DFT results

According to PET-OMat-S (machine-learned potential), SnSi5Ge6 [Pm] (remark: without LO-TO splitting) has a highest Γ-point phonon frequency of 391 cm-1. According to PET-OMAD-S (machine-learned potential), Hf3ZrCN3 [Pm] (remark: without LO-TO splitting) has a highest Γ-point phonon frequency of 692 cm-1. At the GFN1-xTB (tight binding) level, Al4As3Bi [P3m1] (remark: without LO-TO splitting) shows a highest Γ-point phonon frequency of 329 cm-1. According to optB88-vdW, L12 MgAg3 [Pm-3m] (remark: without LO-TO splitting) has a highest Γ-point phonon frequency of 208 cm-1. According to Tersoff (force field), SiGe [P-6m2] (+0.8% biaxial strain in the (10-10) plane) (remark: without LO-TO splitting) has a highest Γ-point phonon frequency of 503 cm-1. In the lab, Si0.5Ge0.5 (diamond-type random alloy, Fd-3m) shows a highest zone-centre phonon of 490 cm⁻¹ (film, 300 K, Raman scattering). At the DFT (PBEsol) level, Cs2PdI6 [I4/mmm] (+1% biaxial strain in (001), no Poisson relaxation) (remark: without LO-TO splitting) shows a highest Γ-point phonon frequency of 210 cm-1. According to PET-OMat-S (machine-learned potential), Au2GeS3 [Imm2] (remark: without LO-TO splitting) has a highest Γ-point phonon frequency of 328 cm-1. At the MACE-MPA-0+D3(BJ) (machine-learned potential) level, InGaSe2 [R3m] (remark: without LO-TO splitting) shows a highest Γ-point phonon frequency of 258 cm-1. According to PET-OMat-S (machine-learned potential), La2PdCoSi4 [Amm2] (remark: without LO-TO splitting) has a highest Γ-point phonon frequency of 397 cm-1. At the DFT (r2SCAN) level, CaAl2Si2 [P-3m1] (+2% equibiaxial strain in (0001)) (remark: without LO-TO splitting) shows a highest Γ-point phonon frequency of 362 cm-1. According to DFT (r2SCAN), pyrite-type PtAs2 (remark: without LO-TO splitting) has a highest Γ-point phonon frequency of 288 cm-1. According to Stillinger-Weber (force field), Cd6HgSeTe6 [Cm] (remark: without LO-TO splitting) has a highest Γ-point phonon frequency of 231 cm-1. According to CHGNet 0.3.0 (machine-learned potential), ScPtSb [F-43m] (same cell size and shape as YPtSb) (remark: without LO-TO splitting) has a highest Γ-point phonon frequency of 101 cm-1. According to DFT (PBE), HgSO4 [F-43m] (remark: without LO-TO splitting) has a highest Γ-point phonon frequency of 1072 cm-1. At the PET-OMAD-S (machine-learned potential) level, hexagonal ZnSe (+2.4% biaxial strain in (10-10), no Poisson relaxation) (remark: without LO-TO splitting) shows a highest Γ-point phonon frequency of 196 cm-1. Experimentally, unstrained ZnSe (zinc blende, F-43m) has a highest zone-centre phonon of 205 cm⁻¹ (powder, 300 K, Raman scattering). According to PET-OMat-S (machine-learned potential), Cd3Be2S5 [R3m] (remark: without LO-TO splitting) has a highest Γ-point phonon frequency of 619 cm-1.